formula & space group & system & theory & remark & result & lab value \\
\hline
Pb3Ge2Sn & I-4m2 & (001) biaxial strain, ε = -2.25% & HSE06 hybrid DFT & - & calculated bandgap 0.00 eV & - \\
L12 FePd3 & Pm-3m & AFM, alternating (111) planes & r2SCAN+SOC & - & total magnetic moment per atom 0.00 μB/atom & FePd3 (Pm-3m): saturation moment per atom = 1.147 μB (experimental moment per unit cell) \\
LaTi2FeN (lanthanum titanium iron nitride) & P4/mmm & P = 3 GPa & DFT (PBEsol) & - & lattice parameter along the a axis 3.988 angstrom; c 4.985 angstrom; density ρ 6.377 g/cm^3; average distance from each atom to its closest neighbor 2.259 angstrom; avg. NN distance at the La site (2 neighbors) 2.492 angstrom & - \\
HgGa2S2Se2 & P1 & - & DFT-LDA & - & hole conductivity effective mass (directional harmonic mean) 0.317 m0 & - \\
ScTiMn4 intermetallic & P4/mmm & - & r2SCAN meta-GGA & doubtful & total magnetic moment per atom 1.67 μB/atom & - \\
MoReTe4 (molybdenum rhenium telluride) & P-6m2 & P = 2 GPa & DFT-LDA & - & density of electronic states g(E) within roughly 0.2 eV on either side of the Fermi level 0.561 states/eV per atom & - \\
Ti2SSe3 & Pm & - & rev-vdW-DF2 & - & density of electronic states g(E) within roughly 0.2 eV on either side of the Fermi level 0.279 states/eV per atom & - \\
Sn2SeTe & Pmn21 & uniaxial strain ∥ [100]: +0.8% & r2SCAN+rVV10 & - & hole conductivity effective mass (directional harmonic mean) 0.191 m0; E(ε) − E(0) 0.258 meV/atom; stress along the uniaxial loading direction (positive for tension) 0.340 GPa & - \\
Na2ZnCdAs2 (sodium zinc cadmium arsenide) & P-4m2 & - & PET-OMat-S (machine-learned potential) & without LO-TO splitting & top zone-centre optical mode 183 cm-1 & - \\
CoGaGe (cobalt gallium germanide) & P4/nmm & - & PBEsol+SOC & - & calculated bandgap 0.00 eV & - \\
titanium monocarbide (TiC) & P63/mmc & P = 4 GPa & BLYP & - & volume 10.9 Å³/atom & TiC (Fm-3m) at ambient pressure: volume = 10.13 Å³/atom (diffraction) \\
C2H4N2Se2 & P21/c & at 0.5 GPa & HSE06+D3 & - & lattice parameter along the a axis 4.058 angstrom; b-axis lattice constant 8.155 angstrom; c 8.324 angstrom; density ρ 2.684 g/cm^3; average distance from each atom to its closest neighbor 1.205 angstrom; minimum first-shell coordination distance d_min of H 1.029 angstrom & - \\
Pt7Cu & Fm-3m & +1% uniaxial strain along [111] & HSE06 hybrid DFT & - & density of electronic states g(E) within roughly 0.2 eV on either side of the Fermi level 0.668 states/eV per atom & - \\
Ca5MnSe6 & C2/m & - & HSE06 hybrid DFT & - & ΔH_f -1.99 eV atom⁻¹ & - \\
GdHgGa & P63/mmc & - & SCAN+rVV10 & - & density of electronic states g(E) within roughly 0.2 eV on either side of the Fermi level 0.356 states/eV per atom; spin polarisation of the electronic states near the Fermi level 7.76 %; largest atomic spin magnetic moment 7.035 μB & - \\
arsenic monosulfide (AsS) & Fm-3m & - & rev-vdW-DF2 & - & average v_F 11.64 10⁵ m/s; relative energy E_rel (reference: C2/c structure) 270.0 meV/atom & - \\